DFT results

| Crystal | Space group | System | Functional | Volume [Å³/atom] | measured |
|---|---|---|---|---|---|
| V$_2$Cr$_2$C$_3$ | C2/m | +1.5% biaxial strain in the (001) plane | r2SCAN | 9.9 | - |
| CrRh$_4$ | I4/m | - | MACE-MPA-0 (machine-learned potential) | 13.8 | - |
| RuNiPt$_6$ | I4/mmm | - | MACE-MPA-0 (machine-learned potential) | 14.9 | - |
| RaAs$_2$O$_6$ | P$\bar{3}$1m | +0.8% uniaxial strain along [1-100] | PBEsol | 14.1 | - |
| Co$_3$PtCu$_4$ | P2/m | - | PET-OMat-S (machine-learned potential) | 12.1 | - |
| InGeP | P3m1 | -1.5% biaxial strain in the (0001) plane | SG4 | 23.9 | - |
| GdMn$_2$Si$_2$ | I4/mmm | +1.6% biaxial strain in the (001) plane | optPBE-vdW | 16.3 | - |
| ordered In$_{0.5}$Ga$_{0.5}$P$_{0.25}$Sb$_{0.75}$ | P3m1 | at 6 GPa | OFR2 | 26.5 | - |
| PtAg | R$\bar{3}$m | at 7.5 GPa | EAM (force field) | 15.0 | - |
| Pt$_2$NiSn | P4/mmm | - | optB86b-vdW | 15.3 | - |
| Co4NiCu3 | R-3m | - | PBEsol | 10.7 | - |
| VMoNi$_8$ | P4/m | - | HSE06 | 11.0 | - |
| ordered SnTaSe$_{3.5}$Te$_{0.5}$ | Pm | - | rev-vdW-DF2 | 24.9 | - |
| ordered In$_{0.25}$Ga$_{0.75}$P$_{0.25}$Sb$_{0.75}$ | Amm2 | - | PBEsol | 27.7 | - |
| Sn$_2$HfSiO$_6$ | R3 | - | r2SCAN+rVV10 | 15.1 | - |
| copper aluminate spinel | - | +0.5% uniaxial strain along [111] | MACE-MPA-0 (machine-learned potential) | 9.8 | unstrained CuAl2O4 (Fd-3m): volume = 9.40 Å³/atom (diffraction) |